- CrF3 (space group R-3c): LAK volume per atom 11.7 Å³ per atom
- niobium triselenide (NbSe3) (space group P21/m, #11): vdW-DF3-opt2 enthalpy of formation -0.71 eV per atom
- trieuropium tetrasulfide (Eu3S4) (space group I-43d, #220): optB86b-vdW m_spin(Eu) 6.43 μB
- spinel iron thiochromite (space group Fd-3m, #227): optB86b-vdW volume per atom 16.9 Å³ per atom; vs measured: volume 17.83 Å³/atom (diffraction)
- TaFe2 (space group P63/mmc): r2SCAN enthalpy of formation -0.09 eV per atom; vs measured: formation enthalpy -13.8 kcal/mol (298 K)
- 1T-zirconium(IV) sulfide: PBE+D3 (remark: of the electrons alone, at long wavelengths) refraction index 3.18, refractive index anisotropy (Δn) 0.895; vs measured: refractive index 3.14 (in the basal plane)
- P-phase NaNbO3 (space group Pbcm): RPBE lattice parameter a 5.658 angstrom, unit-cell edge length b 5.749 angstrom, lattice constant c 15.683 angstrom; vs measured: a = 3.915 Å (perovskite, on the paper's own axes)
- B20 FeGe (space group P213): revPBE+D3 longitudinal sound velocity 6.04 km/s, transverse sound velocity 3.37 km/s, Debye temperature θD 486 K; vs measured: Debye temperature 390 K (cubic B20, single crystal, calorimetric, low-temperature specific heat)
- monoclinic dicopper tin trisulfide: BEEF-vdW volume per atom 21.1 Å³ per atom; vs measured: volume 20.06 Å³/atom (293 K, diffraction)
- manganese distannide (MnSn2) (space group I4/mcm, #140): BEEF-vdW (remark: in its own antiferromagnetic order) net magnetic moment μ 0.00 μ_B/atom
- skutterudite CeRu4P12: r2SCAN-L net magnetic moment μ 0.00 μ_B/atom
- caesium thiocyanate (CsSCN) (space group Pnma, #62): LDA volume per atom 23.4 Å³ per atom; vs measured: volume 26.31 Å³/atom (diffraction)
- TaPt3 (space group P21/m, #11): LAK lattice parameter a 4.948 angstrom, unit-cell edge length b 5.625 angstrom, lattice constant c 9.425 angstrom, ∠(a, c) 100.52 degrees
- HfAu (space group P4/nmm, #129): SCAN volume per atom 18.7 Å³ per atom
- Heusler Cu2MnIn: BEEF-vdW lattice parameter a 6.280 angstrom; vs measured: a = 6.186 Å (L2_1 (Heusler))
- Mg10Si3O14(OH)4 (space group Pnn2, #34): revPBE+D3 volume per atom 8.9 Å³ per atom; vs measured: volume 8.94 Å³/atom (diffraction)